First-principles data

Compound, experiment, Method, Mean atomic volume [Å3/atom]
chalcopyrite magnesium silicon phosphide, volume = 20.65 Å³/atom (diffraction), PBE0, 20.8
bismuthinite (bismuth(III) sulfide), volume = 25.35 Å³/atom (diffraction), vdW-DF3-opt2, 24.9